{"compound": "VTi3C4", "space_group": "Cmmm, orthorhombic", "method": "DFT (r2SCAN)", "calculated band gap [eV]": 0.00}
{"compound": "ZrSnSe4", "space_group": "Imm2", "method": "hybrid DFT (HSE06)", "calculated band gap [eV]": 1.34}
{"compound": "AlInPd2", "space_group": "P4/mmm, tetragonal", "method": "DFT (r2SCAN)", "calculated band gap [eV]": 0.00}
{"compound": "AlYSe3", "space_group": "R3m, rhombohedral", "method": "DD-RSH-CAM with spin-orbit coupling", "calculated band gap [eV]": 2.10}
{"compound": "Ag2HgSnTe2Se2", "space_group": "C2", "method": "hybrid DFT (HSE06)", "calculated band gap [eV]": 0.45}
{"compound": "K2MnTe2", "space_group": "Ibam", "method": "DFT (r2SCAN)", "calculated band gap [eV]": 2.69}
{"compound": "Sn2Cd2As3P", "space_group": "C2, monoclinic", "method": "hybrid DFT (HSE06)", "calculated band gap [eV]": 0.45}
{"compound": "Ag2S3", "space_group": "Fdd2, orthorhombic", "method": "hybrid DFT (HSE06)", "calculated band gap [eV]": 1.71}
{"compound": "Zn(N3)2", "space_group": "C2", "method": "hybrid DFT (HSE06)", "calculated band gap [eV]": 5.25}
{"compound": "WSn3O6", "space_group": "R-3, rhombohedral", "method": "evGW0", "calculated band gap [eV]": 1.40}
{"compound": "InPt2Te3", "space_group": "P-3m1, trigonal", "method": "r2SCAN+rVV10", "calculated band gap [eV]": 0.00}
{"compound": "lead hydroxybromide (Pb(OH)Br)", "space_group": "C2/m, monoclinic", "method": "an optimally tuned hybrid with spin-orbit coupling", "calculated band gap [eV]": 3.91}
{"compound": "CuCo4GaSe8", "space_group": "F-43m", "method": "hybrid DFT (HSE06)", "calculated band gap [eV]": 0.95}
{"compound": "Si2TeS", "space_group": "P21/m", "method": "DFT (r2SCAN)", "calculated band gap [eV]": 0.17}
{"compound": "TaNd3O7", "space_group": "Cmcm, orthorhombic", "method": "hybrid DFT (HSE06)", "remark": "4f levels left out", "calculated band gap [eV]": 5.04}
{"compound": "rocksalt lead selenide", "space_group": "Fm-3m, cubic", "method": "hybrid DFT (HSE06)", "calculated band gap [eV]": 0.72, "lab value": "band gap = 0.27 eV (halite)"}
{"compound": "CdMg3Te4", "space_group": "P-43m, cubic", "method": "DD-r2SCANH with spin-orbit coupling", "calculated band gap [eV]": 3.09, "lab value": "CdMg3Te4 (alloy, F-43m): band gap = 2.8 eV (film)"}
{"compound": "calcium hexaaluminate (CaAl12O19)", "space_group": "P63/mmc, hexagonal", "method": "r2SCAN0", "calculated band gap [eV]": 7.88}
{"compound": "gallium(III) telluride (Ga2Te3)", "space_group": "Cc, monoclinic", "method": "G0W0 with spin-orbit coupling", "calculated band gap [eV]": 1.44, "lab value": "Ga2Te3 (defect zincblende, F-43m): band gap = 1.35 eV"}
{"compound": "Sn2Hg2Sb3P", "space_group": "C2, monoclinic", "method": "hybrid DFT (HSE06)", "calculated band gap [eV]": 0.00}
{"compound": "Sc2TeS2", "space_group": "Immm, orthorhombic", "method": "hybrid DFT (HSE06)", "calculated band gap [eV]": 1.65}
{"compound": "La4As3S", "space_group": "Cmmm, orthorhombic", "method": "r2SCAN+rVV10", "calculated band gap [eV]": 0.00}
{"compound": "SrCaO4", "space_group": "C2/m, monoclinic", "method": "hybrid DFT (HSE06)", "calculated band gap [eV]": 4.90}
{"compound": "Lu3Au3Bi4", "space_group": "I-43d", "method": "hybrid DFT (HSE06)", "calculated band gap [eV]": 0.51}
{"compound": "In2Mg2Se4S", "space_group": "P-3m1, trigonal", "method": "HSEsol", "calculated band gap [eV]": 1.64}
{"compound": "barium tetratitanate (BaTi4O9)", "space_group": "Pmmn, orthorhombic", "method": "DD-r2SCANH with spin-orbit coupling", "calculated band gap [eV]": 4.95, "lab value": "band gap = 3.7 eV"}
{"compound": "Ti3N2", "space_group": "R-3c", "method": "DFT (r2SCAN)", "calculated band gap [eV]": 0.00}
{"compound": "HgZn4Se5", "space_group": "R3m", "method": "hybrid DFT (HSE06)", "calculated band gap [eV]": 1.26}
{"compound": "In4Se", "space_group": "I4/m, tetragonal", "method": "hybrid DFT (HSE06)", "calculated band gap [eV]": 0.00}
{"compound": "TiVGaN", "space_group": "P63mc", "method": "DFT (r2SCAN)", "calculated band gap [eV]": 0.00}
{"compound": "HgAsF4", "space_group": "P-1", "method": "hybrid DFT (HSE06)", "calculated band gap [eV]": 4.72}
{"compound": "SnDy3C", "space_group": "Pm-3m, cubic", "method": "DFT (r2SCAN)", "remark": "4f levels left out", "calculated band gap [eV]": 0.00}